Crystal; Space group; Case; Theory; VBM depth below vacuum [eV]; experiment
C16H12CoN6S2(100); C2/c; terminated by half a layer of H over H, C, C, H, C, C, half a layer of H and C, from the bulk band edges; r2SCAN+rVV10; 4.29; -
C5H16Cl2MgO9P2(1-10); P-1; terminated by H (out of H2O3) over 2 H (out of H3Cl), H (out of HO), C (out of CHP2O), H (out of H2O), C (out of CH), 2 H (out of H2O2), C (out of CH), H (out of 3 H), CO, 2 H (out of 3 H), H (out of CH), 2 O (out of H2O2), H (out of CH), HO (out of H2O), HP2O (out of CHP2O), HOCl (out of H4OCl), HO3 (out of H2O3) and CCl, from the bulk band edges; hybrid DFT (HSE06); 7.07; -
Mn1 O8 Sc2 Te1(010); Cmmm; terminated by 2 O over MnSc2TeO4, from the bulk band edges; r2SCAN+U; 7.67; -
Cl3 Cu1 Rb1(001); C2/c; terminated by Rb over Cl, from the bulk band edges; hybrid DFT (HSE06); 7.03; -
B1 Ba3 P1 S7(102); Pnma; terminated by 2 S over Ba2S2, from the bulk band edges; hybrid DFT (HSE06); 5.42; -
Ag3 Te3 Y1(10-10); R-3; terminated by half a layer of Ag3 Te3 Y1 over Ag3 Te3 Y1, from the bulk band edges; hybrid DFT (HSE06); 5.06; -
β-NH4LiSO4(010); Pna21; terminated by H over H, NO and 2 H, from the bulk band edges; hybrid DFT (HSE06); 7.25; -
In1 O9 Ta3(001); P21/m; terminated by 2 O over In, from the bulk band edges; hybrid DFT (HSE06); 8.35; -
F3 La1(10-10); P63/mmc; terminated by half a layer of F over LaF2, from the bulk band edges; DFT (r2SCAN); 8.58; F3 La1 (P-3c1): ionisation energy 11.7 eV (film, ultraviolet photoemission threshold)
Ca1 La2 Mo1 O6(001); P21/c; terminated by 2 O over CaMo, from the bulk band edges; r2SCAN+U; 3.82; -
VTe4; P4/mcc; (100) surface, ending in Te over Te and V, from the bulk band edges; r2SCAN+rVV10; 4.73; -
alpha-CuNb2O6(001); -; terminated by O over 2 O, from the bulk band edges; hybrid DFT (HSE06); 8.85; -